{"formula": "Ga2TeS", "sg": "R-3m", "case": "+0.5% biaxial strain in the (10-10) plane", "xc": "PET-OMat-S (machine-learned potential)", "atomic volume [A^3/atom]": 22.3}
{"formula": "trigonal AlAuTe₂", "sg": "P3m1, no. 156", "case": "-1.2% biaxial strain in the (0001) plane", "xc": "MACE-MPA-0 (machine-learned potential)", "atomic volume [A^3/atom]": 31.2}
{"formula": "Al3GaO6", "sg": "R3", "xc": "DFT-PBE", "atomic volume [A^3/atom]": 9.0}
{"formula": "rhombohedral Al₂Sc₂Y₃N₇", "sg": "R3m, no. 160", "case": "-0.5% biaxial strain in the (0001) plane", "xc": "PET-OMat-S (machine-learned potential)", "atomic volume [A^3/atom]": 11.9}
{"formula": "harmunite (calcium ferrite)", "xc": "PBE+U", "atomic volume [A^3/atom]": 10.9}
{"formula": "C15 V₂Ta", "sg": "Fd3̄m, no. 227", "xc": "DFT-r2SCAN", "atomic volume [A^3/atom]": 14.9, "lab value": "volume = 15.29 Å³/atom (diffraction)"}
{"formula": "tetragonal BaMn₂As₂ (barium manganese arsenide)", "sg": "I4/mmm, no. 139", "xc": "CHGNet 0.3.0 (machine-learned potential)", "atomic volume [A^3/atom]": 21.6}
{"formula": "orthorhombic NbTa", "sg": "Cmmm, no. 65", "xc": "DFT (LDA)", "atomic volume [A^3/atom]": 17.1}